Computed values

compound; space group; case; theory; remark; result; observed
calcium copper fluoride (CaCuF₄); P2₁/c; -; r²SCAN; without LO-TO splitting; top zone-centre optical mode 505 cm⁻¹; -
Ba₂H₂AtCl; P4mm; -; optB88-vdW; doubtful: the cell and its end members may not have kept one structure; mixing energy relative to BaHAt and BaHCl in the P4/nmm structure 30.78 meV atom⁻¹; -
intermetallic SrCaZn₄Bi₄; C2/m; -; GGA-PBEsol; -; "electronic DOS in a window of about ±0.4 eV centered on the Fermi energy 0.100 states/eV per atom; ω_max(Γ) of the simulation cell 160.9 cm⁻¹; mixing energy relative to CaZn₂Bi₂ and SrZn₂Bi₂ in the P-3m1 structure 2.981 meV atom⁻¹"; -
L11 PtCu; R-3m; at 9 GPa; TM; -; atomic volume 12.9 Å³/atom; -
hafnium tungsten titanium oxide (HfW₂TiO₈); Imm2; -; DFT-LDA; -; electronic DOS in a window of about ±0.4 eV centered on the Fermi energy 0.424 states/eV per atom; -
strontium calcium oxide (Sr₃CaO₄); P-43m; -; GGA-PBEsol; -; formation enthalpy -2.67 eV atom⁻¹; -
magnesium zinc germanide (MgZnGe); F-43m; -; r²SCAN; doubtful: two programs disagree under PBEsol; electrical resistivity at 300 K 20.3 μΩ·cm; -
intermetallic CaAgAl₆; P4/mmm; -; r²SCAN; -; "e-ph resistivity at 300 K (I ∥ ab) 11.68 μΩ·cm; phonon contribution to the c-axis resistivity at 300 K 23.46 μΩ·cm; dimensionless electron–phonon coupling λ_el-ph 0.224; mean free path of electrons at 300 K 19.49 nm"; -
PdSn2; Fm-3m; -; PET-OMAD-S (machine-learned potential); -; "isotropic Poisson ratio (VRH) 0.422; longitudinal sound velocity v_l (polycrystalline) 3.530 km/s; polycrystalline shear wave velocity 1.294 km/s; Θ_D (elastic) 155.4 K"; PdSn2 (tetragonal, I41/acd): Debye temperature 172.2 K (calorimetric, low-temperature heat capacity)
cesium cadmium antimonide (CsCdSb); P6₃/mmc; -; WC; doubtful: it includes the strain energy of another functional's geometry; formation enthalpy -0.38 eV atom⁻¹; -
MnPtCu2; I4/mmm; +3% uniaxial strain along [110]; r²SCAN; -; atomic volume 13.4 Å³/atom; -
SrOCl; C2/m; -; MACE-MPA-0+D3(BJ) (machine-learned potential); without LO-TO splitting; top zone-centre optical mode 898 cm⁻¹; -
TiIrGeSi; P4mm; -; PBEsol+DMFT; -; "long-time d-shell moment in the paramagnet (maximum over sites) 0.112 Bohr magnetons; maximum equal-time d-shell moment 1.590 Bohr magnetons; mass enhancement m*/m 1.070"; -
Pt3In; P63/mmc; -; MS-PBEl; doubtful: it includes the strain energy of another functional's geometry; formation enthalpy -0.31 eV atom⁻¹; -
chromium nitride (Cr₃N₂); R-3m; -2.4% uniaxial strain along [1-100], other dimensions held; DFT-LDA; -; electronic DOS in a window of about ±0.2 eV centered on the Fermi energy 0.750 states/eV per atom; -
intermetallic BaCaMg; I4mm; +2% biaxial strain in the (110) plane; HSE; -; lowest Γ-point phonon frequency excluding acoustic modes (imaginary reported as negative) 79.77 cm⁻¹; -
scandium cadmium aluminum oxide (ScCd₃AlO₆); R3m; -; GGA-PBEsol; -; atomic volume 13.2 Å³/atom; -
InSiS3; P-31m; -; rVV10; -; formation enthalpy -0.69 eV atom⁻¹; -
intermetallic Fe₂CoPtNi₂; P4mm; -; r²SCAN; without LO-TO splitting; top zone-centre optical mode 287 cm⁻¹; -
intermetallic CuPt₂Zn; I-4m2; -; HSE; without LO-TO splitting; top zone-centre optical mode 193 cm⁻¹; -
intermetallic Ta₄Pt; Fmmm; -; GGA-PBEsol; -; "electronic DOS in a window of about ±0.2 eV centered on the Fermi energy 1.056 states/eV per atom; Hill shear modulus 51.75 GPa; isotropic Young's modulus in the Voigt–Reuss–Hill (VRH) scheme 144.2 GPa; isotropic Poisson ratio (VRH) 0.393; longitudinal sound velocity v_l (polycrystalline) 4.056 km/s; polycrystalline shear wave velocity 1.702 km/s"; -
Hf2NbRu2Cu; P4mm; -; r²SCAN; -; formation enthalpy -0.47 eV atom⁻¹; -
Mg₃GeSe₄; I-42m; -; GGA-PBEsol; -; elastic stiffness coefficient c44 -0.72 GPa; -
Sn2Si3C3; Pm; +1% biaxial strain in the (100) plane; GGA-PBEsol; without LO-TO splitting; top zone-centre optical mode 1021 cm⁻¹; -
zirconium titanium lead oxide (ZrTiPbO₂); Cmcm; -; optB88-vdW; -; "electronic DOS in a window of about ±0.4 eV centered on the Fermi energy 0.608 states/eV per atom; spin polarization around the Fermi energy 34.34 %; largest local spin magnetic moment μ_spin 0.706 Bohr magnetons"; -
intermetallic MgTiCuPt; F-43m; -; GGA-PBEsol; -; "isotropic Poisson ratio (VRH) 0.340; longitudinal sound velocity v_l (polycrystalline) 4.788 km/s; polycrystalline shear wave velocity 2.355 km/s; Θ_D (elastic) 320.7 K"; -
Ba₂La₂NaAgS₆; Amm2; -; GGA-PBEsol; -; atomic volume 25.7 Å³/atom; -
Sn₂PtS₃Se₃; Cm; -1% biaxial strain in the (001) plane; r²SCAN+rVV10; -; atomic volume 23.0 Å³/atom; -
indium aluminum gallium sulfide (In₂AlGaS₄); C2; -; PBE0; -; theoretical E_g 2.27 eV; -
intermetallic BaPt₂In; R-3m; -; HSE; -; atomic volume 26.0 Å³/atom; -
tantalum niobium nitride (TaNbN); P4/nmm; -; r²SCAN; -; electronic DOS in a window of about ±0.2 eV centered on the Fermi energy 0.533 states/eV per atom; -
Bi₂Si₂O₇; C2/m; -; SevenNet-l3i5 (machine-learned potential); without LO-TO splitting; top zone-centre optical mode 1006 cm⁻¹; -